r2SCAN meta-GGA run on CaTiN2 (P4/nmm) finished: cell volume per atom = 13 Å³/atom [measured: CaTiN2 (Pmmn): volume = 13.41 Å³/atom (293 K, diffraction)]
r2SCAN meta-GGA run on rock-salt LaP (Fm-3m) finished: ΔEf = -1.8 eV atom⁻¹ [measured: formation enthalpy = -72.2 kcal/mol (NaCl type)]
r2SCAN meta-GGA run on CaPd2P2 (I4/mmm) finished: net magnetic moment μ = 0.0 μ_B/atom
r2SCAN meta-GGA run on orthorhombic PtPdNa4O4 (Pmmm, #47) finished: theoretical density = 5.63 g cm⁻³, formation energy with respect to competing phases = 1 meV atom⁻¹, crystal binding energy relative to isolated atoms = 3.79 eV atom⁻¹